Within HSE06, HgCd4S3Te2 (space group R3m) (shear strain of +6.75% between the [11-20] and [1-100] directions) is found to have a calculated band gap of 0.17 eV.

W2MoSi (space group P42/mmc) was studied in LAK, where its density of states within about 0.2 eV of the Fermi energy equals 0.419 states/eV per atom.

Within r2SCAN, HfAu (space group P4/nmm) (on the lattice of TaAu) (remark: without LO-TO splitting) is found to have a highest Γ-point phonon frequency of 177 cm-1.

Zr2As (space group I4/mmm) (-2% uniaxial strain along [001]) was studied in PBEsol, where its density of states within about 0.2 eV of the Fermi energy equals 0.591 states/eV per atom, its E_strain equals 5.367 meV/atom and its axial stress under uniaxial loading (tensile positive) equals -4.793 GPa.

Within LDA, Mg2Si2PSb2As (space group C2) is found to have a hole effective mass (harmonic mean over directions) of 0.192 m_e and an alloy formation enthalpy from the C2 parent compounds Mg2Si2PAs3 and Mg2Si2PSb3 of 22.54 meV/atom.

PtTa (space group P4/mmm) was studied in LDA (remark: without LO-TO splitting), where its highest Γ-point phonon frequency equals 166 cm-1.

Within PBEsol, BaCa2Bi2 (space group P-3m1) is found to have a Debye temperature derived from elastic moduli of 168.3 K.

Within HSEsol, Al2CaB2O7 (space group R32) (P = 8 GPa) is found to have a calculated minimum direct band gap of 6.671 eV.

Sr2Si3GeO10 (space group P-1) was studied in PBEsol (remark: without LO-TO splitting), where its highest Γ-point phonon frequency equals 946 cm-1.

In2Cu2PtPdZr2 (space group P-4m2) was studied in PBEsol, where its density of states within about 0.2 eV of the Fermi energy equals 0.409 states/eV per atom.

AgScTe2 (space group P-4m2) was studied in rev-vdW-DF2, where its formation energy per atom equals -0.74 eV/atom.

litharge (lead(II) oxide) (+1.6% [100] uniaxial strain) was studied in HSE06, where its calculated minimum direct band gap equals 3.288 eV. When unstrained PbO (P4/nmm) is measured, the smallest direct gap is 2.84 eV (300 K, optical absorption).

AlGaB2P4 (space group Pm) ((100)-plane biaxial strain: -0.8%) was studied in PBE0, where its calculated minimum direct band gap equals 1.880 eV, its E_strain equals 1.826 meV/atom and its half-trace of the in-plane stress tensor (compression negative) equals -2.339 GPa.

2H-silicon carbide (space group P63mc) ((11-20) in-plane biaxial strain of +1.5%, no out-of-plane cell relaxation) was studied in HSE06, where its calculated minimum direct band gap equals 5.046 eV. In the lab, unstrained SiC (cubic, F-43m) shows a smallest direct gap of 6.0 eV (300 K).

AgRh2Y3 (space group P4/mmm) ((001)-plane biaxial strain: +1.5%) was studied in HSE06, where its mean atomic volume equals 21.7 Å3/atom.

SnPb2S2Se (space group I4/mmm) was studied in PET-MAD-S 1.6 (machine-learned potential), where its incompressibility equals 54 GPa.

Hf4Zr4SiGe3 (space group I4mm) was studied in PET-MAD-S 1.6 (machine-learned potential), where its incompressibility equals 113 GPa.

Ga2GeSe (space group I-42d) (at 6 GPa) was studied in PBEsol+D3(BJ), where its calculated band gap equals 0.98 eV.

Within PBEsol, Cu2AlGaI8 (space group C2) is found to have a mean atomic volume of 35.5 Å3/atom.

Within PBEsol, Nb2ZrC2 (space group Immm) is found to have a softest optical mode frequency at q = 0 (negative if unstable) of 169.6 cm-1.

MgNi2Al (space group P4/mmm) was studied in mBEEF, where its density of states within about 0.2 eV of the Fermi energy equals 0.522 states/eV per atom and its Fermi-surface average of v_F equals 4.978 10⁵ m/s.

Within r2SCAN+D3(BJ)-ATM, VSrP2O8 (space group C2/m) is found to have a net spin moment of 0.08 μ_B/atom.

Na2MoF5 (space group P4/mmm) was studied in r2SCAN (remark: not the ground state), where its net spin moment equals 0.38 μ_B/atom.

Mg4CsP2As (space group P4/mmm) was studied in PBEsol, where its incompressibility equals 30 GPa.